Computed values

LiLuNiSn in #216 by hybrid DFT (HSE06) -> V/N 16.7 Å³ per atom
Al2BiSbTe4 in #10 by PET-OMAD-S (machine-learned potential) -> V/N 27.0 Å³ per atom
Ti4ZrCu in #123 by r²SCAN+SOC -> V/N 17.2 Å³ per atom
SnTe in #166, (0001) plane strained biaxially by +1.5% by rVV10 -> V/N 35.4 Å³ per atom; vs lab value: unstrained SnTe (Fm-3m): volume 31.11 Å³/atom (diffraction)
Pb2Zn3Se4Te in #160 by DFT (PBEsol) -> V/N 28.2 Å³ per atom
VNb2Pt in #131 by DFT (LDA) -> V/N 15.8 Å³ per atom
MgPbCdSnTe4 in #10 by DFT (r2SCAN) -> V/N 30.5 Å³ per atom
ordered Hf0.5Zr0.5Ni2B2 in #65 by MACE-MPA-0 (machine-learned potential) -> V/N 10.4 Å³ per atom
CsNO2 in #8 by DFT (r2SCAN) -> V/N 24.0 Å³ per atom
Nb3MoW2Ru3Ni3 in #2 by hybrid DFT (HSE06) -> V/N 14.1 Å³ per atom
ordered Hf0.25Zr0.25Ti0.5Ge0.5Si1.5 in #5 by hybrid DFT (HSE06) -> V/N 15.5 Å³ per atom
CaSn3Se4 in Pm-3m by DFT (r2SCAN) -> V/N 27.1 Å³ per atom
AgIn2Ga in #8 by PET-OMAD-S (machine-learned potential) -> V/N 21.1 Å³ per atom
chalcopyrite CdGeAs2 in #122 by hybrid DFT (HSE06) -> V/N 25.3 Å³ per atom
NaYSSe in #160 by DFT (LDA) -> V/N 22.7 Å³ per atom
HfTi2IrAu2Al3 in #38 by DFT (r2SCAN) -> V/N 16.9 Å³ per atom
FrLi3S2 in P-3m1, -2% biaxial strain in the (10-10) plane by r²SCAN+D4+SOC -> V/N 32.1 Å³ per atom
hexagonal La2O3 in P-3m1, -1.5% uniaxial strain along [1-100] by DFT (LDA) -> V/N 15.5 Å³ per atom; vs lab value: unstrained La2O3 (Ia-3): volume 18.62 Å³/atom (diffraction)
RbLiZnO2 in #119 by DFT (r2SCAN) -> V/N 14.0 Å³ per atom
ordered AgGaS1.5Te0.5 in #156, pressurized to 1 GPa by optB88-vdW -> V/N 23.7 Å³ per atom
ScAl4Sb5 in I-4 by SevenNet-l3i5 (machine-learned potential) -> V/N 31.4 Å³ per atom
Mo3Ru5 in P-6m2 by DFT (r2SCAN) -> V/N 14.3 Å³ per atom
Cu2CdSiTeS3 in #8 by DFT (PBEsol) -> V/N 20.6 Å³ per atom
K3AgTe in #176 by DFT (r2SCAN) -> V/N 39.6 Å³ per atom
GaAlNP in #160, pressurized to 2 GPa by DFT (r2SCAN) -> V/N 15.3 Å³ per atom
ordered Al0.75Ga0.25Se2 in #1 by HSE06+D3(BJ) -> V/N 24.3 Å³ per atom
rock salt BaO in #225, (110) plane strained biaxially by -0.5% by DFT (PBEsol) -> V/N 20.9 Å³ per atom
InGaP2O8 in C2 by PET-OMat-S (machine-learned potential) -> V/N 15.9 Å³ per atom
Mo2S2SeTe in Cm, +2% biaxial strain in the (100) plane by r²SCAN+D3(BJ) -> V/N 20.7 Å³ per atom
Rb2PbF2Cl2 in #139 by r²SCAN+rVV10+SOC -> V/N 26.9 Å³ per atom
NbWSSe3 in #156 by GFN1-xTB (tight binding) (remark: doubtful: it relaxed to a cell whose proportions differ from the given one's by over 8%) -> V/N 17.8 Å³ per atom
Y2Cu2Sn in #10 by DFT (PBEsol) -> V/N 20.5 Å³ per atom